Calculated properties

CdLi2O4Si [Pmn21] / r2SCAN+SOC / calculated largest Eg near the Fermi energy: 3.440 eV / calculated energy of the lowest unoccupied state relative to the highest occupied state: 3.440 eV
Cu4La4O4SSe3 [P4mm], neutral O vacancy, 32-atom cell / GGA-PBEsol / calculated largest Eg near the Fermi energy: 0.838 eV / calculated energy of the lowest unoccupied state relative to the highest occupied state: 0.237 eV
2H-SeZn, B-for-Zn substitution, 1 in 18 / HSE / calculated largest Eg near the Fermi energy: 2.279 eV / calculated energy of the lowest unoccupied state relative to the highest occupied state: 0.000 eV [measured: undoped SeZn (wurtzite, P63mc): band gap 2.8 eV (300 K, direct)]
CrLa2O6 [C2/c] / DD-PBE0 / calculated largest Eg near the Fermi energy: 4.097 eV / calculated energy of the lowest unoccupied state relative to the highest occupied state: 4.097 eV [measured: band gap 2.39 eV (powder, diffuse reflectance absorption edge)]
O8Si3Zn2 [C2/m] / HSE / calculated largest Eg near the Fermi energy: 4.964 eV / calculated energy of the lowest unoccupied state relative to the highest occupied state: 4.964 eV
Al5Ga3P8 [Amm2], O-for-P substitution (site 5 of 6), 1 in 16 / HSE / calculated largest Eg near the Fermi energy: 1.210 eV / calculated energy of the lowest unoccupied state relative to the highest occupied state: 0.000 eV
ecandrewsite (O3TiZn), vanadium-for-Zn substitution, 25% V / r2SCAN50 (remark: doubtful) / calculated largest Eg near the Fermi energy: 5.764 eV [measured: undoped O3TiZn (R-3): band gap 3.1 eV]
1T-PtS2, Hf-for-Pt substitution, 1 in 9 / r2SCAN+rVV10 / calculated largest Eg near the Fermi energy: 1.019 eV / calculated energy of the lowest unoccupied state relative to the highest occupied state: 1.019 eV [measured: undoped PtS2 (P-3m1): band gap 0.95 eV (layer-type structure)]
H6RhY [R-3m], Sr-for-Y substitution, 1 in 8 / r2SCAN+D3(BJ) / calculated largest Eg near the Fermi energy: 1.407 eV / calculated energy of the lowest unoccupied state relative to the highest occupied state: 0.000 eV
KNbO3 [P4mm], Sb substituting for Nb, 25% Sb / PBE0-1/3 / calculated largest Eg near the Fermi energy: 5.243 eV / calculated energy of the lowest unoccupied state relative to the highest occupied state: 5.243 eV
rutile O2Ti [P42/mnm], Sr-for-Ti substitution, 1 in 16 / HSE (remark: doubtful) / calculated largest Eg near the Fermi energy: 1.603 eV / total spin moment per cell: 2 μ_B [measured: undoped O2Ti (rutile, P42/mnm): band gap 3.0 eV]
2H-Se2W, Pt-for-W substitution, 1 in 8 / mTASK / calculated largest Eg near the Fermi energy: 0.467 eV / calculated energy of the lowest unoccupied state relative to the highest occupied state: 0.467 eV [measured: undoped Se2W (P63/mmc): band gap 1.16 eV (single crystal, indirect, photocurrent spectroscopy)]
Ga2Al5P5As2 [Cm], neutral Al vacancy (site 5 of 5), 28-atom cell / HSE / calculated largest Eg near the Fermi energy: 1.439 eV / calculated energy of the lowest unoccupied state relative to the highest occupied state: 0.000 eV
geikielite (MgO3Ti), Cu-for-Ti substitution, 1 in 14 / HSE / calculated largest Eg near the Fermi energy: 2.238 eV / calculated energy of the lowest unoccupied state relative to the highest occupied state: 1.114 eV / total spin moment per cell: 1 μ_B / largest atomic spin magnetic moment: 0.505 μ_B [measured: undoped MgO3Ti (geikielite, R-3): band gap 3.7 eV]
Sc6AlN7 [R-3], O substituting for N (next to 6 Sc), 1 in 14 / GGA-PBEsol / calculated largest Eg near the Fermi energy: 0.276 eV / calculated energy of the lowest unoccupied state relative to the highest occupied state: 0.000 eV
Cd2OSe [I-42d] / sX-LDA / calculated largest Eg near the Fermi energy: 0.579 eV / calculated energy of the lowest unoccupied state relative to the highest occupied state: 0.579 eV